Formula; Symmetry; measured; Method; Result
HgSn6; Cmcm; -; HSE06 hybrid DFT; theoretical minimum direct energy gap 0.39 eV
MgZr₄N₆; C2, No. 5; -; HSE06 hybrid DFT; "theoretical minimum direct energy gap 2.14 eV; E_compound − E_competing phases 48 meV/atom"
Bi2SnTe4; R-3m; -; HSE06 hybrid DFT; theoretical minimum direct energy gap 0.84 eV
InGaSe₃; P6₁, No. 169; -; r²SCAN+rVV10; theoretical minimum direct energy gap 1.84 eV
CsLuZnF6; Pnma; -; PBE0; "theoretical minimum direct energy gap 8.20 eV; density 5.38 g/cm3"
Zn₂Si₁₅P₂S; P4̄m2, No. 115; -; HSE06 hybrid DFT; "theoretical minimum direct energy gap 0.81 eV; density 2.69 g/cm3; E_compound − E_competing phases 21 meV/atom"
pyrite-type SnO₂; Pa3̄, No. 205; "SnO2 (P42/mnm): band gap = 3.5 eV (n-type electrode); SnO2 (cassiterite, P42/mnm): density = 6.992 g/cm³ (X-ray density); SnO2 (rutile, P42/mnm): band gap = 3.8 eV (powder, UV-vis-NIR diffuse reflectance)"; HSE06 hybrid DFT; "theoretical minimum direct energy gap 2.79 eV; theoretical electronic band gap E_g with SOC included 2.68 eV; density 7.61 g/cm3; E_compound − E_competing phases 115 meV/atom"
AlAsO₄; P2/c, No. 13; -; HSE06 hybrid DFT; theoretical minimum direct energy gap 4.68 eV
MgGeP₂; I4̄2d, No. 122; MgGeP2 (sphalerite, F-43m): band gap = 2.0 eV; r2SCAN meta-GGA; theoretical minimum direct energy gap 1.73 eV
MgGa₂SiP₄; I4̄2m, No. 121; -; HSE06 hybrid DFT; "theoretical minimum direct energy gap 2.20 eV; density 3.18 g/cm3; E_compound − E_competing phases 17 meV/atom"
Zn₃Se₂S; Cc, No. 9; -; HSE06 hybrid DFT; theoretical minimum direct energy gap 2.68 eV
CuP2; P21/c; -; HSE06 hybrid DFT; theoretical minimum direct energy gap 1.55 eV